Calculated properties

SrW2O6 [C2/m] was studied in r2SCAN (remark: without LO-TO splitting), where its ω_max(Γ) equals 778 cm^-1. Within r2SCAN, Hf2V3Pt [R-3m] (-1.5% uniaxial strain along [0001]) is found to have a density of electronic states g(E) within roughly 0.2 eV on either side of the Fermi level of 0.800 states/eV per atom, an energy relative to the unstrained structure of 2.821 meV/atom and a stress along the uniaxial loading direction (positive for tension) of -3.558 GPa. trigonal TiCsO6I [P312, trigonal] (under biaxial strain of -3% in the (0001) plane) was studied in PBEsol, where its lowest optical-branch frequency at the BZ center (negative for an imaginary mode) equals 54.04 cm^-1, its mean high-frequency relative permittivity equals 3.605, its n∞ (orientational average) equals 1.899 and its optical anisotropy Δn (ne − no) equals -0.357. cubic In4RhIr3 [Im-3m, cubic] was studied in PBEsol, where its density of electronic states g(E) within roughly 0.4 eV on either side of the Fermi level equals 0.500 states/eV per atom and its frequency of the highest optical mode at Γ in the computed cell equals 202.5 cm^-1. Within PBEsol, monoclinic HgAg2GeSe3Te [Cm, monoclinic] is found to have a K0 of 46 GPa. Within MACE-MPA-0 (machine-learned potential), trigonal NbTaSrCa2BaO9 [P3m1, trigonal] is found to have a frequency of the highest optical mode at Γ in the computed cell of 846.9 cm^-1. Within MACE-MPA-0 (machine-learned potential), tetragonal Pd4Cr [I4/m, tetragonal] (remark: not the ground state) is found to have a cell volume per atom of 15.2 Å³/atom. Within r2SCAN+D3(BJ), trigonal HfSeTe [P3m1, trigonal] (+3.6% [11-20] uniaxial strain) is found to have a cell parameter a of 3.871 Å, a c-axis lattice parameter of 19.41 Å, a ρ of 7.464 g cm⁻³, an average distance from each atom to its closest neighbor of 2.755 Å, a shortest Te–X distance (X in the first shell) of 2.853 Å and a maximum first-shell bond length around tellurium of 2.904 Å. Within HSE06, monoclinic Ta6O [C2/m, monoclinic] (at 20 GPa) is found to have a cell volume per atom of 15.1 Å³/atom. rhombohedral ordered Ge0.5Si0.5C [R3m, rhombohedral] (-0.5% [0001] uniaxial strain) was studied in r2SCAN, where its average transverse strain equals 0.040 %. Experimentally, SrZnO2 (Pnma) has a band gap of 3.95 eV (nanostructure, optical absorption edge). SrZnO2 [R-3m] (-2.4% biaxial strain in the (0001) plane) was studied in PBEsol, where its theoretical minimum direct band gap equals 3.036 eV. La2CN2O2 [P-3m1] was studied in PBEsol, where its theoretical minimum direct band gap equals 3.809 eV. Within PBEsol, rhombohedral Cd2Ir3Zr2 [R-3m, rhombohedral] (-2.4% [1-100] uniaxial strain) (remark: without LO-TO splitting) is found to have an ω_max(Γ) of 212 cm^-1. trigonal Pb2Au2ScCa [P-3m1, trigonal] was studied in r2SCAN+rVV10, where its enthalpy of formation equals -0.57 eV per atom. Zr2SeS [Imma] was studied in r2SCAN, where its ρ equals 6.271 g cm⁻³, its average distance from each atom to its closest neighbor equals 2.671 Å, its cell parameter a equals 5.129 Å, its b equals 5.133 Å, its c-axis lattice parameter equals 11.81 Å and its average distance from S to its 6 nearest neighbors equals 2.755 Å. wurtzite gallium(III) phosphide (under biaxial strain of +3% in the (11-20) plane) was studied in r2SCAN, where its energy relative to the unstrained structure equals 21.19 meV/atom and its half-trace of the in-plane stress tensor (compression negative) equals 5.494 GPa. trigonal ZnCoSr2O2Se2 [P3m1, trigonal] (-1% [11-20] uniaxial strain) was studied in r2SCAN (remark: not the ground state), where its cell volume per atom equals 20.3 Å³/atom. trigonal Zn2SrP2 [P-3m1, trigonal] was studied in r2SCAN, where its enthalpy of formation equals -0.83 eV per atom. Within PBEsol, rhombohedral RaPH [R3m, rhombohedral] (remark: doubtful) is found to have a mean high-frequency relative permittivity of 6.962 and a n∞ (orientational average) of 2.639. Within PBEsol+DMFT, tetragonal NbTiHfN3 [I4mm, tetragonal] (at 1.5 GPa) is found to have a maximum dynamically screened moment of a d shell in the paramagnetic state of 0.093 Bohr magnetons, a maximum equal-time d-shell moment of 1.601 Bohr magnetons and a m*/m_band of 1.140. CdB [R-3m] (on the lattice of MgB) was studied in r2SCAN, where its ρab (phonon-limited, 300 K) equals 6.734 uOhm cm, its phonon-limited resistivity along the c axis at room temperature equals 6.500 uOhm cm, its e-ph coupling constant equals 0.917 and its electronic mean free path ℓ at room temperature equals 16.87 nm. Within vdW-DF2, rhombohedral RbBrCl2 [R-3m, rhombohedral] is found to have a K0 of 16 GPa. Within PBEsol, orthorhombic ordered Mg0.75Cd0.25O [Cmmm, orthorhombic] is found to have an isotropic shear modulus μ (Hill approximation) of 91.13 GPa, an E_Hill of 227.9 GPa, a Hill-averaged Poisson ratio of 0.251, a speed of sound (longitudinal, polycrystalline) of 7.404 km/s, a polycrystalline transverse sound velocity of 4.272 km/s and a Debye temperature (elastic) of 647.7 K. cubic Rb3SeO4F [P-43m, cubic] was studied in SevenNet-0 (machine-learned potential), where its enthalpy of formation equals -1.70 eV per atom. Within HSE06, monoclinic ordered Si1.5Ge0.5C3 [Cm, monoclinic] (under biaxial strain of +1.5% in the (100) plane) is found to have a cell volume per atom of 10.3 Å³/atom. tetragonal ordered AlAs0.5Sb0.5 [I-42d, tetragonal] (under biaxial strain of +2.4% in the (001) plane) was studied in PET-MAD-S 1.6 (machine-learned potential), where its orientation-averaged phonon thermal conductivity at room temperature equals 30.36 W/m-K, its κph(300 K) perpendicular to the c axis equals 31.82 W/m-K, its lattice thermal conductivity parallel to c (300 K) equals 27.45 W/m-K and its directionally averaged lattice thermal conductivity at room temperature without isotope scattering equals 30.97 W/m-K. rhombohedral SnScO2 [R-3m, rhombohedral] was studied in HISS+SOC, where its theoretical band gap equals 0.00 eV. Within PBEsol on HSE06 bands with spin–orbit coupling, cubic ordered Mg0.25Zn0.75S [P-43m, cubic] is found to have a one-third of the trace of the electron mobility tensor at room temperature of 362.6 cm2/V·s and a hole mobility at room temperature averaged over x, y and z of 28.88 cm2/V·s. tetragonal GaCuRu [P4/nmm, tetragonal] was studied in MS-B86bl, where its cell volume per atom equals 13.1 Å³/atom. Experiment gives LaAl4 (phase not stated) a formation enthalpy of -42.2 kcal/mol (298 K). Within r2SCAN, tetragonal LaAl4 [I4/mmm, tetragonal] is found to have an enthalpy of formation of -0.19 eV per atom. Within MS-B86bl, tetragonal Ag2FePd3 [P4/mmm, tetragonal] is found to have an enthalpy of formation of -0.09 eV per atom. Within PBEsol, BaCaGe4O10 [P1] is found to have an εs of 13.0.